First-principles data

HSE06 run on rhombohedral double perovskite Ba2BiTaO6, biaxially strained by -1% in the (10-10) plane (remark: doubtful: the cells may differ in a second way, such as a distortion that only some of them made, so their differences needn't come from the stated change) finished: computed Eg = 3.44 eV [measured: Ba2BiTaO6 (R-3): band gap = 3.2 eV (film, 40 nm, optical absorption)]
PBEsol run on Cu2Sn (P-3m1) finished: density of electronic states g(E) within roughly 0.2 eV on either side of the Fermi level = 0.327 states/eV per atom
TPSS run on L10 NiPd finished: density of electronic states g(E) within roughly 0.2 eV on either side of the Fermi level = 1.519 states/eV per atom, ⟨vF⟩ = 2.855 10⁵ m/s, spin polarization P close to the Fermi level = -78.96 %, maximum local spin moment = 0.792 Bohr magnetons
LDA run on NaAg3TiSe4 (P-43m) finished: electron effective mass = 0.54 m_0
PBEsol run on V1 W1 (Pm-3m, cubic) finished: density of electronic states g(E) within roughly 0.2 eV on either side of the Fermi level = 0.789 states/eV per atom, ⟨vF⟩ = 5.956 10⁵ m/s, isotropically averaged Drude plasma energy = 7.904 eV, ⟨ρλ⟩ (orientational average) = 5.874 10⁻¹⁶ Ω m²
r2SCAN run on Ga2Al5N7 (R3m) (remark: without LO-TO splitting) finished: top zone-centre optical mode = 876 1/cm
LDA+U run on SrCu3S2O2 (Amm2) finished: density of electronic states g(E) within roughly 0.4 eV on either side of the Fermi level = 0.307 states/eV per atom
HISS run on tetragonal perovskite SrHfO3 finished: computed direct band gap = 6.618 eV [measured: SrHfO3 (Pnma): band gap = 6.1 eV (film, spectroscopic ellipsometry)]
HSE06 run on Ni1 P1 Se3 (C2/m, monoclinic), biaxially strained by +3.6% in the (001) plane (remark: not the ground state) finished: magnetization M = 0.40 μB/atom
LDA run on GeSbSe3 (R-3), +0.5% uniaxial strain along [1-100] finished: atomic volume = 25.1 A^3/atom
r2SCAN0 run on Al1 As3 B1 Ga1 (P3m1, trigonal), 7.5 GPa finished: computed Eg = 2.18 eV
r2SCAN run on Ca2 Cr1 O4 (I4/mmm, tetragonal) finished: lowest optical-branch frequency at the BZ center (negative for an imaginary mode) = 149.9 1/cm
HISS run on Hf1 Pt2 S5 Se1 (P3m1, trigonal) finished: computed direct band gap = 1.948 eV
M06-SX run on CaO (P63/mmc) finished: computed direct band gap = 4.414 eV [measured: CaO (NaCl structure, Fm-3m): smallest direct gap = 6.88 eV (2 K, at X)]
HSE06+D3(BJ) run on 1T-PtSe2 (P-3m1, trigonal) (remark: doubtful: it relaxed to a cell whose proportions differ from the given one's by over 8%) finished: density of electronic states g(E) within roughly 0.4 eV on either side of the Fermi level = 0.178 states/eV per atom
SevenNet-0 (machine-learned potential) run on Cd3 Se2 Te1 (Imm2, orthorhombic) finished: lowest optical-branch frequency at the BZ center (negative for an imaginary mode) = 36.66 1/cm
r2SCAN run on ScBi2O4Br (P4/mmm) finished: electron effective mass = 0.26 m_0
r2SCAN run on Ag1 Al2 Co4 Cu1 (Cmmm, orthorhombic), biaxially strained by +4.5% in the (001) plane finished: lowest optical-branch frequency at the BZ center (negative for an imaginary mode) = 69.77 1/cm
MACE-MPA-0 (machine-learned potential) run on Bi1 Cd3 Cl1 I2 (Pm, monoclinic) (remark: doubtful: it relaxed to a cell whose proportions differ from the given one's by over 8%) finished: Voigt–Reuss–Hill shear modulus = 4.27 GPa, polycrystalline Young's modulus (Hill) = 11.55 GPa, Poisson's ratio (Hill) = 0.353, longitudinal sound speed in the polycrystalline material = 1.989 km/s, shear sound speed (polycrystalline) = 0.949 km/s, Debye temperature from elastic constants = 91.56 K
LDA run on Ga2S2Te (Cc), +1.5% uniaxial strain along [100] finished: total energy per atom referenced to zero strain = 1.018 meV per atom, applied uniaxial stress (σ > 0 for tension) = 0.874 GPa
r2SCAN run on Pt5 Sb1 Zr1 (P4/mmm, tetragonal) finished: ΔEf = -0.77 eV atom⁻¹
PET-MAD-S 1.6 (machine-learned potential) run on Ag1 Au1 Pt1 Ti1 (I-4m2, tetragonal) finished: bulk modulus B0 = 158 GPa
PBEsol+D3(BJ) run on Be1 Cu1 Ga1 Se3 (Cm, monoclinic) finished: ΔEf = -0.50 eV atom⁻¹
rev-vdW-DF2 run on Se8 Te3 W1 (R-3m, rhombohedral) (remark: without LO-TO splitting) finished: top zone-centre optical mode = 203 1/cm
MS-B86bl run on Mn1 O6 Sr2 Zr1 (Fm-3m, cubic) (remark: not the ground state) finished: atomic volume = 12.7 A^3/atom
PBEsol run on Cu1 O3 Sr2 (Immm, orthorhombic), +2% biaxial (010) strain at constant perpendicular cell length finished: lowest optical-branch frequency at the BZ center (negative for an imaginary mode) = 111.8 1/cm
HSE06 run on Pt2CuGa (P4/mmm) finished: density of electronic states g(E) within roughly 0.2 eV on either side of the Fermi level = 0.175 states/eV per atom, ⟨vF⟩ = 7.433 10⁵ m/s
HSE06 run on As2 In7 Sb5 (R3m, rhombohedral), -0.75% axial strain in the [11-20] direction finished: total energy per atom referenced to zero strain = 0.426 meV per atom, applied uniaxial stress (σ > 0 for tension) = -0.551 GPa
SCAN run on B1 Zr2 (R3m, rhombohedral) (remark: doubtful: it includes the strain energy of another functional's geometry) finished: ΔEf = -0.49 eV atom⁻¹
PBEsol run on Ag4Zn2Ga (Cmmm) finished: density of electronic states g(E) within roughly 0.2 eV on either side of the Fermi level = 0.317 states/eV per atom
PET-OMAD-S (machine-learned potential) run on Hg5 S2 Te4 Zn1 (P3m1, trigonal) finished: C44 = 11.13 GPa, Poisson's ratio (Hill) = 0.366, longitudinal sound speed in the polycrystalline material = 2.883 km/s, shear sound speed (polycrystalline) = 1.324 km/s, Debye temperature from elastic constants = 142.5 K
rVV10 run on tetradymite-type Bi2Te2Se, [11-20], [1-100] shear strain component = +3.6% (remark: without LO-TO splitting) finished: top zone-centre optical mode = 142 1/cm [measured: Bi2Te2Se (R-3m): highest zone-centre phonon = 155 cm⁻¹ (at 10 K, by Raman scattering, on a single crystal)]